Calculated properties

When a copper dopant on a magnesium site (CuMg) in MgZn3Se4 in #121 is calculated with the study of a defect in DD-RSH-CAM (with r²SCAN's lattice and size correction), the defect's acceptor level by DD-RSH-CAM, above the valence-band top is 1.93 eV and the defect's deepest level by DD-RSH-CAM, from the nearer band edge is 1.46 eV.
When Ti2TaSi2 in #127 is calculated with DFT-r2SCAN, the shear modulus is 118 GPa and the Young's modulus is 288 GPa.
When hydrogen in an interstitial position (H_i) in CoB in #62 is calculated with BEEF-vdW (remark: in a cell of 16 atoms), the binding energy of one added H atom is -1.37 eV and the volume that one added H atom takes up is 2.7 Å³.
We ran RPBE on the (010) surface of Mg2CdTe3 in Cc and found that its adsorption energy of H by RPBE is 1.67 eV.
We ran DFT-r2SCAN on MnRuAs2 in #26 and found that its largest atomic moment is 3.32 μB, its magnetisation is 0.56 T, its size of the spin polarisation at Fermi level is 5 % and its lead of parallel spins over the best other order is 31 meV per magnetic atom.
When Y8Sc7GaO24 in #2 is calculated with r²SCAN0, the volume is 11.9 Å³ per atom.
When BaCa7Ti16O40 in #42 is calculated with r²SCANh, the calculated band gap with spin-orbit coupling is 4.51 eV, the density is 3.65 g/cm³ and the energy above competing phases is 31 meV/atom.
When HfZrO4 in #115 is calculated with DFT-r2SCAN, the density is 8.25 g/cm³, the energy above competing phases is 38 meV/atom and the cohesive energy is 7.64 eV/atom.
We ran DFT-r2SCAN on ThHg2 in #194 and found that its volume is 25.9 Å³ per atom. In the lab, it shows a volume of 25.12 Å³/atom (diffraction).
When La2GaN3 in #15 is calculated with DFT-HSE06, the formation energy is -1.11 eV per atom.
When Sr3Sb2Te2S4 in #166 is calculated with DFT-HSE06, the calculated least direct gap is 1.27 eV.
We ran DFT-r2SCAN on Fe5Ni2 in I4/mmm and found that its volume is 11.5 Å³ per atom.
We ran DFT-r2SCAN on Cu2HgSiTe3S in Cm and found that its bulk modulus is 55 GPa.
We ran DFT-HSE06 on chalcopyrite LiInTe2 in #122 and found that its calculated least direct gap is 2.29 eV, its calculated band gap with spin-orbit coupling is 2.00 eV, its density is 4.72 g/cm³ and its energy above competing phases is -44 meV/atom. When it is measured, the band gap is 1.5 eV (tetragonal, direct), the band gap is 1.46 eV (chalcopyrite) and the density is 4.87 g/cm³ (tetragonal).
We ran r²SCAN+rVV10 on Pb2CdBr6 in P-31m and found that its bulk modulus is 17 GPa.
We ran DFT-r2SCAN on a neutral oxygen vacancy (VO) in pyrophanite (MnTiO3) in #148 and found that its change of the net moment by a vacancy is 0.00 μB.